Computed values

## GeTiO₄ [P312]
LAK results
remark: doubtful: it includes the strain energy of another functional's geometry
E_f: -2.5 eV per atom

## Ni₅AuZn₆ [Pmmm]
PBEsol results
remark: without LO-TO splitting
highest-frequency Γ mode without LO–TO splitting: 254 cm⁻¹

## Ba3Mo2O7 [I4/mmm], -2% biaxial strain in the (110) plane
PBEsol results
average volume per atom: 14 A^3/atom

## ordered Mg₀.₂₅Zn₀.₇₅O [P3m1], -1% (0001) biaxial strain
r2SCAN results
calculated band-gap energy: 1.7 eV
measured: Mg0.25Zn0.75O (alloy, P63mc): band gap = 3.83 eV (film, optical absorption)

## FePd₄ [R-3m]
EAM (force field) results
C44: 45.51 GPa
Voigt-Reuss-Hill Poisson ratio ν_VRH: 0.370
longitudinal sound velocity vl (polycrystalline): 4.787 km/s
speed of sound (shear waves, polycrystal): 2.176 km/s
Debye temperature ΘD from the average sound velocity: 301.7 K

## Cs₂BaSnBr₅Cl [Amm2]
HSE06@PBE results
calculated band-gap energy: 2.5 eV

## CdVO₂Se [P4/mmm]
PBEsol results
calculated band-gap energy: 0.0 eV

## LaLuNb₂O₈ [C2]
SevenNet-l3i5 (machine-learned potential) results
remark: without LO-TO splitting
highest-frequency Γ mode without LO–TO splitting: 774 cm⁻¹

## NaGaSi₂O₆ [C2/c], uniaxial ε_[010] = +2.25%, ε⊥ = 0
PBE results
energy relative to the unstrained structure: 2.725 meV/atom
applied uniaxial stress (σ > 0 for tension): 3.884 GPa

## Ta2CuAl [Pmmm]
r2SCAN results
density: 11.96 g cm⁻³
⟨dNN⟩: 2.762 Å
lattice constant a: 2.833 Å
unit-cell parameter b: 3.991 Å
length of lattice vector c: 5.556 Å
average distance from the Ta site to its 12 nearest neighbors: 2.811 Å

## Cd₃SiS [P3m1]
r2SCAN results
average volume per atom: 22 A^3/atom

## In₃GaSe₃S, two-dimensional (2D) nanosheet, biaxial in-plane strain ε = +0.75%
PBEsol results
EA: 4.5 eV

## Ge₄PbC₃ [P3m1]
PBE results
electronic density of states near the Fermi level (within about 0.2 eV): 0.212 states/eV per atom

## V2Se5 [I4/mmm]
WC results
E_f: -0.1 eV per atom

## ordered Hf₀.₆Zr₀.₄N [Immm], (100) in-plane biaxial strain of +2%, no out-of-plane cell relaxation
PET-OMAD-S (machine-learned potential) results
energy relative to the unstrained structure: 16.30 meV/atom
average in-plane stress (σxx + σyy)/2 (tensile > 0): 10.76 GPa

## ordered AlSe₀.₅S₀.₅ [P-3m1]
PBE results
calculated Eg^dir: 2.361 eV

## ordered PbS₀.₅Se₀.₅, two-dimensional (2D) nanosheet, biaxial in-plane strain ε = +0.5%
HSE06@PBE results
E_vac − E_VBM: 4.6 eV

## PbCdSe₂ [R-3m], P = 1 GPa
PET-MAD-S 1.6 (machine-learned potential) results
average volume per atom: 26 A^3/atom

## corundum V2O3 [R-3c]
r2SCAN results
remark: doubtful
electronic density of states near the Fermi level (within about 0.2 eV): 0.507 states/eV per atom
spin polarisation near the Fermi level: 37.18 %

## RuNiAl₄ [R-3m]
SevenNet-l3i5 (machine-learned potential) results
GH: 18.57 GPa
modulus of elasticity (Hill average): 52.32 GPa
C11: 115.6 GPa
C12: 79.64 GPa
C13: 85.47 GPa
C33: 132.8 GPa

## ZrSnO₄ [Cmmm], -1% (010) biaxial strain
MACE-MPA-0 (machine-learned potential) results
min. optical phonon freq. at Γ (imag. as negative): 115.2 cm⁻¹

## MoSiC₂ [P3m1], +0.75% (0001) biaxial strain
r2SCAN results
perpendicular strain ε⊥ along the (0001) normal: -0.465 %

## ordered Ga₀.₅Al₀.₅N [P3m1], -0.5% uniaxial strain parallel to [1-100]
PBEsol results
average volume per atom: 11 A^3/atom

## Sn₄Ge₄SeTe₇ [Cm]
PBEsol results
remark: doubtful: the gap is so narrow that the bands may be inverted
hole eff. mass (directional harmonic avg.): 0.093 m₀